Calculated properties

With G0W0 with spin-orbit coupling, we obtain for MgHgSeS (space group R3m) a calculated electronic band gap of 1.39 eV. Calculations on ZnThN2 (space group Cm) with HSE06 yield a calculated electronic band gap of 2.93 eV. With HSE06, we obtain for platinum dioxide (PtO2) (space group Cmce) a calculated electronic band gap of 3.02 eV. In the lab, PtO2 (P-3m1) shows a band gap of 1.3 eV (film, optical). Calculations on ZnCoMn5N7 (space group Cm) with r²SCAN yield a calculated electronic band gap of 0.00 eV. With G0W0 with spin-orbit coupling, we obtain for BeSiSb2 (space group I-42d) a calculated electronic band gap of 0.92 eV. With HSE06, we obtain for Ca4ZnAl2Si3Te2 (space group P63/mmc) a calculated electronic band gap of 0.00 eV. Calculations on lutetium oxysulfate (Lu2O2(SO4)) (space group C2/c) with HSE06 yield a calculated electronic band gap of 7.27 eV. With r²SCAN, we obtain for Al5Zn12Na2 (space group R-3m) a calculated electronic band gap of 0.00 eV. Calculations on K2NaSbSeS3 (space group Cm) (start: r²SCAN) with GW (G0W0 from r²SCAN) yield a calculated electronic band gap of 3.86 eV. Calculations on Sn6ZnMg5Sb12 (space group I-4) (start: r²SCAN) with GW (G0W0 from r²SCAN) yield a calculated electronic band gap of 0.90 eV. With r²SCAN, we obtain for KRbAs (space group R-3m) a calculated electronic band gap of 0.31 eV. With HSE06, we obtain for scandium aluminate (ScAlO3) (space group C2/m) a calculated electronic band gap of 6.12 eV.